Computed values

Au2CuInSn4 in P2/m, no. 10 (+0.75% uniaxial strain along [100]) was studied in PBEsol, where its density of electronic states g(E) within roughly 0.2 eV on either side of the Fermi level equals 0.417 states/eV per atom, its strain-induced change in total energy equals 0.258 meV/atom and its σ (uniaxial, tension positive) equals 0.503 GPa. Within rev-vdW-DF2, HCl in I4mm, no. 107 (at 3 GPa) is found to have a V/N of 15.3 A^3/atom. In experiments on HCl (Cmc21) at ambient pressure, the volume is 19.77 Å³/atom (diffraction). P-Cu2WS4 (+3% biaxial strain in the (001) plane, other dimensions held) was studied in PBE+D3(BJ), where its lowest zone-center optical phonon frequency (negative if imaginary) equals 91.97 cm^-1 and its ⟨ε∞⟩ equals 6.057. Within PBE, A15 V3Sn in Pm-3n, no. 223 (+1% biaxial strain in the (001) plane) is found to have a ρ_calc of 7.319 g cm⁻³, an average nearest-neighbor distance ⟨dNN⟩ of 2.523 angstrom, a minimum first-shell distance around V of 2.436 angstrom, a first-shell V bond distance (max.) of 3.073 angstrom and a strain component in the direction normal to (001) of -1.218 %. Within PBE+D3(BJ), YMoSe3 in P3m1, no. 156 (+3.6% biaxial strain in the (0001) plane) is found to have a strain component in the direction normal to (0001) of -3.356 %. HfTiO2S2 in Cmmm, no. 65 was studied in MACE-MPA-0 (machine-learned potential) (remark: without LO-TO splitting), where its highest-frequency Γ mode without LO–TO splitting equals 601 cm^-1. Within HSE06@PBE, HfGeSi2O8 in Imm2 (at 20 GPa) is found to have a calculated energy band gap of 5.22 eV. ScGaAl2O6 in Cm, no. 8 was studied in MACE-MPA-0 (machine-learned potential), where its V/N equals 11.0 A^3/atom. 2H-YCuO2 in P63/mmc was studied in PBE, where its ε(0) equals 11.3. Within GLLB-SC, cubic SrF2 is found to have a calculated minimum direct band gap of 12.73 eV. Within WC, TiSiO4 in Cmmm (on the lattice of SnSiO4) is found to have a calculated minimum direct band gap of 0.972 eV. Pd2Si in Pnnm, no. 58 (at 15 GPa) was studied in r²SCAN, where its V/N equals 13.1 A^3/atom. Experimentally, Pd2Si (P-62m) at ambient pressure has a volume of 13.94 Å³/atom (diffraction). Within MACE-MPA-0 (machine-learned potential), ZnSnO3 in Cm (remark: without LO-TO splitting) is found to have a highest-frequency Γ mode without LO–TO splitting of 649 cm^-1. Zn2STe in P3m1 was studied in revPBE+U, where its lowest zone-center optical phonon frequency (negative if imaginary) equals 51.86 cm^-1. ordered WS1.25Se0.75 in Cm, no. 8 (+0.5% uniaxial strain along [001]) was studied in PBE+D3(BJ), where its lattice constant a equals 25.40 angstrom, its lattice parameter b equals 3.196 angstrom, its c equals 5.567 angstrom, its ρ_calc equals 8.529 g cm⁻³, its average nearest-neighbor distance ⟨dNN⟩ equals 2.441 angstrom and its minimum first-shell distance around W equals 2.402 angstrom. MgSiO3 in C2/m was studied in MACE-MPA-0 (machine-learned potential), where its bulk modulus B0 equals 170 GPa. As measured, MgSiO3 (ilmenite) has a bulk modulus of 212 GPa (isothermal).